Calculated properties

Q: What does GGA-PBEsol give for the Co-Ni-Cu-Al compound CoNi2Cu2Al5 (P4mm)?
A: The volume is 12.1 Å³/atom.

Q: What does r²SCAN give for Nb3TiSi2Sn2 (P3m1)?
A: The volume is 19.0 Å³/atom.

Task: estimate the PET-OMat-S (machine-learned potential) result for the beryllium mercury sulfide BeHg4S5 (R3m).
Answer: volume 24.3 Å³/atom

Q: What does GGA-PBEsol give for the Nb-Co compound Nb7Co6 (R-3m) (+1% uniaxial strain along [11-20])?
A: The volume is 13.9 Å³/atom.

Q: What does GGA-PBEsol give for CoNi3Al4 (Pmmm) (+1% biaxial strain in the (100) plane)?
A: The volume is 11.7 Å³/atom.

Task: estimate the rVV10 result for the copper telluride Cu2Te (Cmcm).
Answer: volume 20.3 Å³/atom

Q: What does r²SCAN give for the cesium manganese iron oxide CsMnFeO6 (P-31m) (remark: not the ground state)?
A: The volume is 15.4 Å³/atom.

Task: estimate the GGA-PBEsol result for the indium gallium sulfide InGaS3 (P61) (at 4.5 GPa).
Answer: volume 20.8 Å³/atom

Q: What does PET-MAD-S 1.6 (machine-learned potential) give for the strontium copper oxide SrCu2O3 (Pmmn)?
A: The volume is 13.2 Å³/atom.

Q: What does PET-OMat-S+D3(BJ) (machine-learned potential) give for ordered Hf0.75Zr0.25S2 (C2/m)?
A: The volume is 22.1 Å³/atom.

Q: What does rVV10 give for C6H10Se6 (C2) (at 6 GPa)?
A: The volume is 11.6 Å³/atom.

Q: What does CHGNet 0.3.0 (machine-learned potential) give for In5CN4 (I4/m) (+0.75% biaxial strain in the (110) plane)?
A: The volume is 13.8 Å³/atom.

Q: What does r²SCAN give for the Ta-Ru compound Ta4Ru3 (P6/mmm)?
A: The volume is 16.3 Å³/atom.

Task: estimate the GGA-PBE result for the Tb-Fe-Cd compound Tb12Fe2Cd3 (I4/mmm).
Answer: volume 27.4 Å³/atom

Q: What does PET-MAD-S 1.6 (machine-learned potential) give for the barium rhodium antimonide BaRh2Sb2 (I4/mmm)?
A: The volume is 25.2 Å³/atom.

Task: estimate the GGA-PBEsol result for the Mn-Au-Al compound Mn4AuAl5 (P4/mmm).
Answer: volume 13.3 Å³/atom

Task: estimate the r²SCAN result for Ga5AlN2As4 (Cm) (+3% uniaxial strain along [001]).
Answer: volume 18.6 Å³/atom

Q: What does EAM (force field) give for the Fe-Pt-Pd compound FePt3Pd12 (P4/mmm)?
A: The volume is 14.5 Å³/atom.

Task: estimate the r2SCAN+SOC result for Ti10Zn8InGa (I4/mmm).
Answer: volume 15.6 Å³/atom

Q: What does SevenNet-0 (machine-learned potential) give for the Mn-Ni compound Mn7Ni (Pmmm) (+3% biaxial strain in the (001) plane)?
A: The volume is 10.9 Å³/atom.

Task: estimate the vdW-DF-C09 result for the tantalum phosphide TaP2 (P6/mmm).
Answer: volume 14.7 Å³/atom

Task: estimate the HSE result for the magnesium mercury zinc telluride MgHg2Zn3Te6 (Pmm2) (at 3 GPa).
Answer: volume 30.0 Å³/atom

Task: estimate the PET-OMat-S (machine-learned potential) result for c-Zr3N4 (I-43d).
Answer: volume 11.2 Å³/atom
Experimentally, Zr3N4 (I-43d) has a volume of 10.94 Å³/atom (diffraction).

Task: estimate the SevenNet-0 (machine-learned potential) result for the ruthenium iridium oxide RuIrO4 (Pmn21) (+1.2% biaxial strain in the (001) plane).
Answer: volume 10.9 Å³/atom